Ba4Ge3S9Cl2 (P63): theory against experiment

### Volume
| source | value | notes |
|---|---|---|
| PBEsol | 27.33 Å³/atom | calculated |
| r2SCAN | 28.65 Å³/atom | calculated |
| LDA | 26.08 Å³/atom | calculated |
| PBE0 | 28.86 Å³/atom | calculated |
| rev-vdW-DF2 | 27.79 Å³/atom | calculated |
| HSE06 | 28.76 Å³/atom | calculated |
| MS2 | 28.54 Å³/atom | calculated |
| PBE+D3 | 27.63 Å³/atom | calculated |
| r2SCAN-L | 28.36 Å³/atom | calculated |
| BLYP | 31.57 Å³/atom | calculated |
| revPBE | 30.9 Å³/atom | calculated |
| r2SCAN+rVV10 | 27.78 Å³/atom | calculated |
| PBE | 29.34 Å³/atom | calculated |
| LAK | 29.3 Å³/atom | calculated |
| expt. | 27.96 Å³/atom | 293 K, diffraction |

### Lattice constant c
| source | value | notes |
|---|---|---|
| PBE | 12.22 Å | calculated |
| r2SCAN+D3 | 12.07 Å | calculated |
| BLYP | 12.44 Å | calculated |
| PBEsol | 11.98 Å | calculated |
| B3LYP | 12.36 Å | calculated |
| revPBE | 12.4 Å | calculated |
| r2SCAN | 12.16 Å | calculated |
| vdW-DF-cx | 11.99 Å | calculated |
| MS2 | 12.16 Å | calculated |
| PBE0 | 12.18 Å | calculated |
| HSE06+D3 | 11.92 Å | calculated |
| HSE06 | 12.18 Å | calculated |
| revPBE+D3 | 12 Å | calculated |
| LDA | 11.82 Å | calculated |
| expt. | 12.054 Å | hexagonal |

### Band gap
| source | value | notes |
|---|---|---|
| LAK | 3.25 eV | calculated |
| HSE06 | 3.84 eV | calculated |
| r2SCAN+D4 | 3.09 eV | calculated |
| vdW-DF2 | 2.00 eV | calculated |
| PBEsol | 2.49 eV | calculated |
| vdW-DF3-opt2 | 2.38 eV | calculated |
| PBE | 2.51 eV | calculated |
| HSEsol | 3.79 eV | calculated |
| rev-vdW-DF2 | 2.39 eV | calculated |
| PBE0 | 4.56 eV | calculated |
| r2SCAN | 3.06 eV | calculated |
| B3LYP, on the r2SCAN+rVV10 structure | 4.04 eV | calculated |
| MS2 | 3.24 eV | calculated |
| revPBE+D3 | 2.58 eV | calculated |
| expt. | 2.91 eV | hexagonal |

### Lattice constant a
| source | value | notes |
|---|---|---|
| vdW-DF2 | 10.15 Å | calculated |
| PBE | 9.988 Å | calculated |
| r2SCAN | 9.894 Å | calculated |
| LDA | 9.577 Å | calculated |
| optB86b-vdW | 9.773 Å | calculated |
| PBEsol | 9.737 Å | calculated |
| LAK | 9.973 Å | calculated |
| B3LYP | 10.16 Å | calculated |
| rev-vdW-DF2 | 9.794 Å | calculated |
| PBE0 | 9.925 Å | calculated |
| r2SCAN+D4 | 9.826 Å | calculated |
| HSE06 | 9.901 Å | calculated |
| r2SCANh | 9.886 Å | calculated |
| revPBE | 10.18 Å | calculated |
| expt. | 9.82 Å | 293 K, diffraction |